Calculated properties

cubic SrSi2, (001)-plane biaxial strain: +2.25% / DFT-PBE (remark: without LO-TO splitting) / maximum zone-center phonon frequency (no LO-TO splitting): 398 1/cm
Ir6Li6Zn2SnGe [Fmm2] / PET-OMat-S (machine-learned potential) (remark: without LO-TO splitting) / maximum zone-center phonon frequency (no LO-TO splitting): 470 1/cm
PtS2 [P-3m1], (0001)-plane biaxial strain: +1% / PBE+D3(BJ) (remark: without LO-TO splitting) / maximum zone-center phonon frequency (no LO-TO splitting): 327 1/cm [lab value: PtS2 (P-3m1): highest zone-centre phonon = 343 cm⁻¹ (film, Raman)]
GeHf2N4 [Pm] / PET-OMat-S+D3(BJ) (machine-learned potential) (remark: without LO-TO splitting) / maximum zone-center phonon frequency (no LO-TO splitting): 871 1/cm
Ti2GeSi [P4/mmm] / MACE-MPA-0 (machine-learned potential) (remark: without LO-TO splitting) / maximum zone-center phonon frequency (no LO-TO splitting): 340 1/cm
AgO [P42/mmc] / PET-OMat-S (machine-learned potential) (remark: without LO-TO splitting) / maximum zone-center phonon frequency (no LO-TO splitting): 432 1/cm
HfMoN2 [P-6m2] / DFT (r2SCAN) (remark: without LO-TO splitting) / maximum zone-center phonon frequency (no LO-TO splitting): 604 1/cm
InSbSeTe2, sheet / MACE-MPA-0 (machine-learned potential) (remark: without LO-TO splitting) / maximum zone-center phonon frequency (no LO-TO splitting): 193 1/cm
Pb4HgSnSe6 [P-3m1] / SevenNet-l3i5 (machine-learned potential) (remark: without LO-TO splitting) / maximum zone-center phonon frequency (no LO-TO splitting): 156 1/cm
MoTe2, atomically thin sheet, uniaxial ε = +4.8% along the shortest lattice translation / DFT (r2SCAN) (remark: without LO-TO splitting) / maximum zone-center phonon frequency (no LO-TO splitting): 289 1/cm
hcp Au [P63/mmc] / revPBE+D3(BJ) (remark: without LO-TO splitting) / maximum zone-center phonon frequency (no LO-TO splitting): 158 1/cm
Sn3CGe2 [Cm] / PET-MAD-S 1.6 (machine-learned potential) (remark: without LO-TO splitting) / maximum zone-center phonon frequency (no LO-TO splitting): 550 1/cm
SiO2 [Fd-3m], (111)-plane biaxial strain: -1% / Tersoff (force field) (remark: without LO-TO splitting) / maximum zone-center phonon frequency (no LO-TO splitting): 1259 1/cm [lab value: unstrained SiO2 (rutile (stishovite), P42/mnm): highest zone-centre phonon = 967 cm⁻¹ (Raman scattering)]
Fe3CoNi2 [C2/m] / SevenNet-0 (machine-learned potential) (remark: without LO-TO splitting) / maximum zone-center phonon frequency (no LO-TO splitting): 268 1/cm
HfWAl [P-6m2] / PET-OMat-S (machine-learned potential) (remark: without LO-TO splitting) / maximum zone-center phonon frequency (no LO-TO splitting): 217 1/cm
VNiSi [F-43m], with the lattice vectors of TaNiSi / DFT-PBEsol (remark: without LO-TO splitting) / maximum zone-center phonon frequency (no LO-TO splitting): 277 1/cm
CaCdGeP2 [P63mc], -2% uniaxial strain parallel to [11-20] / DFT-PBEsol (remark: without LO-TO splitting) / maximum zone-center phonon frequency (no LO-TO splitting): 308 1/cm
Zn6SnSe7 [I4/mmm] / PET-OMat-S (machine-learned potential) (remark: without LO-TO splitting) / maximum zone-center phonon frequency (no LO-TO splitting): 173 1/cm
RbAu3O2 [P-3m1] / DFT-PBE (remark: without LO-TO splitting) / maximum zone-center phonon frequency (no LO-TO splitting): 526 1/cm
1T-SnS2, +1% uniaxial strain parallel to [1-100] / PBEsol+D3 (remark: without LO-TO splitting) / maximum zone-center phonon frequency (no LO-TO splitting): 335 1/cm [lab value: unstrained SnS2 (P-3m1): highest zone-centre phonon = 339 cm⁻¹ (single crystal, room-temperature far-infrared reflectivity)]
MgCdPI [P3m1] / DFT (LDA) (remark: without LO-TO splitting) / maximum zone-center phonon frequency (no LO-TO splitting): 399 1/cm
SnCSi14 [P-42m] / DFT-PBEsol (remark: without LO-TO splitting) / maximum zone-center phonon frequency (no LO-TO splitting): 616 1/cm
NbSiCSn [Cm] / PET-OMat-S (machine-learned potential) (remark: without LO-TO splitting) / maximum zone-center phonon frequency (no LO-TO splitting): 755 1/cm
wurtzite GaN [P63mc], -1.5% biaxial strain in the (0001) plane / DFT-PBEsol (remark: without LO-TO splitting) / maximum zone-center phonon frequency (no LO-TO splitting): 691 1/cm [lab value: unstrained GaN (P63mc): highest zone-centre phonon = 692 cm⁻¹ (300 K, inelastic x-ray scattering)]
AlB2-type TiB2 [P6/mmm], -3% (11-20) biaxial strain, out-of-plane dimension fixed / DFT (r2SCAN) (remark: without LO-TO splitting) / maximum zone-center phonon frequency (no LO-TO splitting): 981 1/cm
zinc-blende CdTe [F-43m], +0.75% biaxial strain in the (001) plane / DFT-PBEsol (remark: without LO-TO splitting) / maximum zone-center phonon frequency (no LO-TO splitting): 142 1/cm [lab value: unstrained CdTe (F-43m): highest zone-centre phonon = 141 cm⁻¹ (Raman scattering)]
ScGa4Al3N8 [Pm] / PET-OMat-S (machine-learned potential) (remark: without LO-TO splitting) / maximum zone-center phonon frequency (no LO-TO splitting): 751 1/cm
stannite Cu2CdSnS4 / PET-OMat-S+D3(BJ) (machine-learned potential) (remark: without LO-TO splitting) / maximum zone-center phonon frequency (no LO-TO splitting): 344 1/cm
RhPtAl2 [P4/mmm] / DFT-PBE (remark: without LO-TO splitting) / maximum zone-center phonon frequency (no LO-TO splitting): 374 1/cm
In3GaPSb2As [Pmm2], -3% uniaxial strain along [001] / DFT (r2SCAN) (remark: without LO-TO splitting) / maximum zone-center phonon frequency (no LO-TO splitting): 304 1/cm
CoGe [Pm-3m] / DFT-PBE (remark: without LO-TO splitting) / maximum zone-center phonon frequency (no LO-TO splitting): 165 1/cm
zinc blende HgSe [F-43m], (001)-plane biaxial strain: +4.5% / PET-OMAD-S (machine-learned potential) (remark: without LO-TO splitting) / maximum zone-center phonon frequency (no LO-TO splitting): 124 1/cm [lab value: unstrained HgSe (F-43m): highest zone-centre phonon = 133 cm⁻¹ (90 K, Raman scattering)]